Within PBE+D3, cubic Sr3PCl3 (Pm-3m, #221) is found to have an electron effective mass of 0.42 m_e.

tetragonal NaAuRe2O8 (I-4, #82) was studied in BLYP, where its electron effective mass equals 0.75 m_e.

Within LDA, a 2D sheet of CdI2 (+2% in-plane biaxial strain) is found to have an electron effective mass of 0.43 m_e.

Within LAK, rhombohedral Cd5Zn3S7Se (R3m, #160) is found to have an electron effective mass of 0.18 m_e.

orthorhombic Cd3MnTe4 (Pmm2, #25) (under biaxial strain of +1.5% in the (001) plane) was studied in r2SCAN, where its electron effective mass equals 0.14 m_e.

Within revTPSS, rhombohedral Ge3Si11 (R3m, #160) (uniaxially strained by -1% along [0001]) (remark: doubtful: the gap is so narrow that the bands may be inverted) is found to have an electron effective mass of 0.28 m_e.

Within LDA, monoclinic ScGaAl2N4 (Cm, #8) is found to have an electron effective mass of 0.31 m_e.

rhombohedral TlYS2 (R-3m, #166) (keeping the TlBiS2 lattice) was studied in PBE, where its electron effective mass equals 1.34 m_e.

Within r2SCAN, tetragonal Sr2AlNbO6 (P4/mmm, #123) (remark: doubtful) is found to have an electron effective mass of 0.43 m_e.

Within PBEsol, defect chalcopyrite CdGa2Se4 is found to have an electron effective mass of 0.13 m_e. Experiment gives it an electron mass of 0.14 m_e (single crystal, 13 K, analysis of measured exciton spectra).

Within LAK, rhombohedral Cd2BiTaO6 (R-3, #148) (under biaxial strain of -3% in the (0001) plane) is found to have an electron effective mass of 0.52 m_e.

tetragonal LaNbO4 (P-4m2, #115) was studied in PBEsol (remark: doubtful), where its electron effective mass equals 0.65 m_e.